| Formula | Space group | System | Method | Remark | Result | expt. |
|---|---|---|---|---|---|---|
| Zn4ZrSb2As2 | P4/mmm | - | PBEsol | - | a-axis lattice constant 3.935 Å; c-axis lattice parameter 12.68 Å; calculated density 6.310 g/cm^3; mean nearest-neighbour distance 2.653 Å; d_min(Zn–first shell) 2.611 Å; maximum first-shell bond length around zinc 2.782 Å | - |
| Ga7AlP8 | P3m1 | - | PBE | - | cell volume per atom 21.0 Å³ per atom | - |
| B2 VRu | - | - | LAK | - | cell volume per atom 13.9 Å³ per atom | volume 13.50 Å³/atom (diffraction) |
| BeCdSi₂P₄ | I4̄, tetragonal | 8 GPa | HSE06@PBE | - | calculated energy band gap 1.91 eV | - |
| Co₂NiSi₆ | P3̄m1, trigonal | - | LDA | - | cell volume per atom 12.4 Å³ per atom | - |
| Ba₂Sr₂MoRuO₈ | Amm2, orthorhombic | - | SevenNet-l3i5 (machine-learned potential) | - | cell volume per atom 15.4 Å³ per atom | - |
| SnZnO₂ | P3m1, trigonal | - | PBEsol | - | cell volume per atom 14.8 Å³ per atom | - |
| CaHf₄O₈ | R3̄m, rhombohedral | - | CHGNet 0.3.0 (machine-learned potential) | doubtful: it relaxed to a cell whose proportions differ from the given one's by over 8% | B_0 51 GPa | - |
| TaWS₂Se₂ | P3m1, trigonal | under biaxial strain of +1.5% in the (0001) plane | PBE | - | density of states N(E) averaged over approximately E_F ± 0.2 eV 0.429 states/eV per atom | - |
| CsW₃O₉ | P6/mmm, hexagonal | [0001] axis strained uniaxially by +0.5% | PBE | - | density of states N(E) averaged over approximately E_F ± 0.4 eV 0.122 states/eV per atom | - |
| CaMnTe2 | C2/m | -1.5% uniaxial strain along [010] | PBE | - | magnetic moment 0.00 μB per atom | - |
| Sb₂CO₅ | Imm2, orthorhombic | - | PBE+D3(BJ) | - | a-axis lattice constant 3.430 Å; b lattice parameter 4.514 Å; c-axis lattice parameter 13.47 Å; calculated density 5.342 g/cm^3; mean nearest-neighbour distance 1.728 Å; d_min(C–first shell) 1.282 Å | - |
| HfZr₂Ni₃Al₃ | Amm2, orthorhombic | under biaxial strain of +1.5% in the (001) plane | MACE-MPA-0 (machine-learned potential) | - | cell volume per atom 16.2 Å³ per atom | - |
| AgBi | Fm3̄m, cubic | - | PBEsol | - | cell volume per atom 24.9 Å³ per atom | - |
| ordered Na₀.₅Li₀.₅NbO₃ | R32, rhombohedral | - | PBE | - | formation enthalpy -2.51 eV per atom | - |
| ScInGaN₃ | P3m1, trigonal | [11̄00] axis strained uniaxially by +2.25% | PBE | - | strain energy per atom 3.565 meV/atom; uniaxial stress (+ tensile, − compressive) 3.712 GPa | - |
| indium mononitride | - | - | optB88-vdW | doubtful | Voigt–Reuss–Hill shear modulus 50.03 GPa; E_Hill 132.0 GPa; C11 194.6 GPa; C12 95.27 GPa; C13 76.66 GPa; C33 206.1 GPa | C12 104 GPa (298 K); InN (P63mc): C11 225 GPa (film, grazing-incidence inelastic x-ray scattering), C13 108 GPa (film, grazing-incidence inelastic x-ray scattering), C33 265 GPa (film, grazing-incidence inelastic x-ray scattering) |
| GaScO₃ | R3c, rhombohedral | at the lattice parameters of GaAlO₃ | mBJ | doubtful | directionally averaged hole effective mass (harmonic mean) 2.453 m0 | - |
| In₂PBr | R3m, rhombohedral | - | LDA | - | formation enthalpy -0.28 eV per atom | - |
| In3Ga5TeSe7 | Cm | +2.4% biaxial strain in the (100) plane | MACE-MPA-0+D3(BJ) (machine-learned potential) | - | strain energy per atom 8.790 meV/atom; mean in-plane stress (negative in compression) 2.047 GPa | - |
| Ga₄GeS₈ | C2/m, monoclinic | - | HSE06@PBE | - | calculated min. direct gap 1.544 eV | - |
| AlPS2Te2 | C2 | +3% biaxial strain in the (001) plane, other dimensions held | HSE06 | - | calculated energy band gap 1.23 eV | - |
| WReS₄ | - | 2D sheet, uniaxially strained in-plane by -1%, normal to a shortest lattice vector | PBE | - | density of states N(E) averaged over approximately E_F ± 0.2 eV 0.467 states/eV per atom | - |
| PbZnI₄ | P3m1, trigonal | under biaxial strain of +2.4% in the (0001) plane | CHGNet 0.3.0+D3(BJ) (machine-learned potential) | - | strain energy per atom 3.934 meV/atom; mean in-plane stress (negative in compression) 0.776 GPa | - |
| BaTiO3 | Amm2 | - | r2SCAN0 | - | calculated energy band gap 4.88 eV | BaTiO3 (tetragonal, P4mm): band gap 3.26 eV (298 K) |
| In₂Ga₃AlSb₆ | P3m1, trigonal | - | SevenNet-0+D3(BJ) (machine-learned potential) | - | cell volume per atom 30.8 Å³ per atom | - |
| orthorhombic GeS | Pnma | - | rev-vdW-DF2 | - | electron band mass 0.26 m0 | - |
| Cu₂HfVO₄ | P4/mmm, tetragonal | 16 GPa | PBEsol | - | a-axis lattice constant 4.229 Å; c-axis lattice parameter 4.201 Å; calculated density 9.296 g/cm^3; mean nearest-neighbour distance 2.100 Å; d_min(V–first shell) 2.100 Å; maximum first-shell bond length around vanadium 2.114 Å | - |
| rock salt scandium(III) nitride | - | - | TPSS | - | cell volume per atom 11.5 Å³ per atom | volume 10.94 Å³/atom (diffraction) |
| CaPbTi₂O₆ | P4/mmm, tetragonal | - | PBEsol | - | calculated energy band gap 1.85 eV | - |
| RuCo₃N | C2, monoclinic | - | HSE06 | - | calculated energy band gap 0.00 eV | - |
| MoSSe | - | 2D sheet | SCAN | doubtful | ionization energy 5.66 eV | - |